Simulation summary

## Sc3AsS3 [Cm, no. 8]
sX-LDA results
calculated minimum direct band gap: 2.498 eV
50th-percentile optical transition energy: 5.105 eV

## Cd2PbS3 [P-3m1, no. 164]
MACE-MPA-0 (machine-learned potential) results
G_H: 25.44 GPa
aggregate Young's modulus Y (VRH): 67.34 GPa
elastic stiffness constant C11: 93.36 GPa
elastic stiffness constant C12: 47.60 GPa
elastic stiffness constant C13: 48.09 GPa
elastic stiffness constant C33: 98.84 GPa

## Ti6RuTeSe [P-62c, no. 190]
DFT-HSE06 results
calculated band gap: 0.0 eV

## Cu2MnSiSSe3 [Cm]
DFT-PBEsol results
total magnetic moment per atom: 0.6 Bohr magnetons per atom

## KAg3ZrSe2S2 [Cmm2, no. 35], +3% biaxial strain in the (001) plane
DFT-r2SCAN results
harmonic mean of the directional hole effective masses: 0.866 m_0
ΔE vs. the undeformed cell: 8.748 meV per atom
⟨σ_∥⟩ (tension positive): 1.649 GPa

## NbS [P-6m2, no. 187], +1% biaxial strain in the (10-10) plane
PET-MAD-S 1.6 (machine-learned potential) results
volume per atom: 16 A^3/atom
measured: unstrained NbS (P-6m2): volume 15.55 Å³/atom (diffraction)

## NbW2Se4Te2 [P3m1, no. 156]
DFT-HSE06 results
calculated band gap: 0.0 eV

## C9H8ClNO3 [P-1, no. 2], at 1.5 GPa
r²SCAN+D3(BJ) results
remark: doubtful: the cell isn't fully relaxed
average electron effective mass: 2.62 m_0

## CoPd7 [Fm-3m]
DFT-PBEsol results
softest optical mode frequency at q = 0 (negative if unstable): 78.81 cm⁻¹

## Sn3Ge3STe5 [Cm, no. 8]
PET-OMAD-S (machine-learned potential) results
bulk modulus B_0: 35 GPa

## Cu2MnZrS4 [Fmm2, no. 42]
AM05 results
harmonic mean of the directional hole effective masses: 1.001 m_0
max. atomic spin moment m_s: 4.024 μB

## Hf4Si2CO [P-3m1, no. 164]
SOGGA results
remark: without LO-TO splitting
highest optical phonon frequency at Γ: 628 cm⁻¹

## anti-Ruddlesden–Popper Ca4Bi2O, +2.4% shear strain between [001] and [100]
DFT-PBEsol results
harmonic mean of the directional hole effective masses: 0.188 m_0
ΔE vs. the undeformed cell: 1.128 meV per atom
shear stress: 0.581 GPa

## B1 ZnO, -1.5% uniaxial strain along [111]
DFT-PBEsol results
remark: doubtful
harmonic mean of the directional hole effective masses: 0.760 m_0
measured: unstrained ZnO (wurtzite, P63mc): hole mass 0.59 m_e

## SrCoNi4 [P-6m2, no. 187]
OFR2 results
density of states N(E) averaged over approximately E_F ± 0.2 eV: 1.281 states/eV per atom
spin polarization around the Fermi energy: -75.60 %
max. atomic spin moment m_s: 1.791 μB

## GeBr4 [I-42m, no. 121], at 6 GPa
rVV10 results
volume per atom: 26 A^3/atom
measured: GeBr4 (P21/c) at ambient pressure: volume 34.68 Å³/atom (93 K, diffraction)

## Pd3Zn8 [C2/m, no. 12]
DFT-PBEsol results
density of states N(E) averaged over approximately E_F ± 0.4 eV: 0.258 states/eV per atom

## IrPd3 [Pm-3m, no. 221], on the lattice of IrRh3
DFT-r2SCAN results
remark: doubtful
density of states N(E) averaged over approximately E_F ± 0.2 eV: 1.165 states/eV per atom
Fermi velocity averaged over the Fermi surface: 3.693 10⁵ m/s

## IrGa2 [Fm-3m, no. 225]
DFT-PBEsol results
volume per atom: 17 A^3/atom
measured: IrGa2 (Cmcm): volume 15.32 Å³/atom (diffraction)

## AgZnNbO4 [I-4, no. 82], +0.75% biaxial strain in the (001) plane
DFT-PBEsol results
ΔE vs. the undeformed cell: 0.136 meV per atom
⟨σ_∥⟩ (tension positive): 0.245 GPa

## Sc2TaNbO8 [Pnc2, no. 30], -1.2% biaxial strain in the (001) plane
DFT-r2SCAN results
ΔE vs. the undeformed cell: 4.098 meV per atom
⟨σ_∥⟩ (tension positive): -4.454 GPa

## Ni2B [I4/mcm, no. 140]
SCAN results
density of states N(E) averaged over approximately E_F ± 0.2 eV: 0.577 states/eV per atom

## L12 VPt3
DFT-r2SCAN results
a: 3.898 Å
density ρ: 17.84 g/cm^3
average nearest-neighbour interatomic distance: 2.756 Å
shortest Pt nearest-neighbor distance: 2.756 Å
measured: a = 3.879 Å (diffraction)

## ordered Mo0.25W0.75Rh2 [Cm, no. 8], Imm2 order
DFT-PBEsol results
volume per atom: 14 A^3/atom

## Pb4GeSe3Te2 [R-3m]
DFT-HSE06 results
volume per atom: 30 A^3/atom

## ordered Ta0.5Nb0.5N [Imm2, no. 44], +2.4% biaxial strain in the (001) plane
AM05 results
density of states N(E) averaged over approximately E_F ± 0.2 eV: 0.054 states/eV per atom

## MnFe3Al4 [P4/mmm, no. 123]
DFT (LDA) results
formation energy per atom: -0.4 eV per atom

## Co2Pt2Ni3Al7 [P4/mmm]
DFT-PBEsol results
softest optical mode frequency at q = 0 (negative if unstable): 47.26 cm⁻¹

## In2GaAs3 [I4/mmm, no. 139]
r²SCAN+rVV10 results
density of states N(E) averaged over approximately E_F ± 0.2 eV: 0.508 states/eV per atom

## CsMoSeO6 [P312, no. 149]
SOGGA results
formation energy per atom: -1.5 eV per atom

## MgVF6 [I4/mmm]
DFT (LDA) results
total magnetic moment per atom: 0.1 Bohr magnetons per atom

## C32H30O8S2 [P-1], at 1.5 GPa
rVV10 results
longest center-to-vertex distance in the C coordination polyhedron: 1.494 Å
volumetric strain: -7.718 %